Ba2GaNbO6 (space group P4/mmm)
functional: MACE-MPA-0 (machine-learned potential)
heat of formation: -2.71 eV per atom

boron nitride (space group P-6m2), +1% strain applied along the [1-100] axis
functional: rev-vdW-DF2
computed lowest direct band-gap energy E<sub>dir</sub>: 4.374 eV
experiment: BN (hexagonal (h-BN), P63/mmc): smallest direct gap 6.45 eV (film, doped, 300 K, photocurrent excitation spectroscopy)

ZnAs<sub>2</sub>F<sub>12</sub> (space group P-1), under an applied pressure of 4.5 GPa
functional: optB88-vdW
electron effective mass: 0.72 m0

Mg<sub>3</sub>Y<sub>3</sub>PtCu<sub>2</sub> (space group P-62m)
functional: MS2
remark: doubtful: it includes the strain energy of another functional's geometry
heat of formation: -0.41 eV per atom

Nb2AuCuAg4Te8 (space group I-4m2, tetragonal)
functional: optB88-vdW
computed lowest direct band-gap energy E<sub>dir</sub>: 1.119 eV

TaNi7 (space group I4/mmm), on the lattice of TaPd7
functional: DFT-PBEsol
remark: doubtful
net magnetic moment μ: 0.16 μB/atom

Y<sub>5</sub>N (space group R-3m)
functional: DFT (LDA)
DOS near E<sub>F</sub> (about ±0.2 eV): 1.089 states/eV per atom

C<sub>4</sub>H<sub>12</sub>F<sub>4</sub>O<sub>2</sub>Se<sub>2</sub>Pb<sub>2</sub> (space group P-1), under an applied pressure of 4.5 GPa
functional: DFT-HSE06
computed bandgap energy: 5.06 eV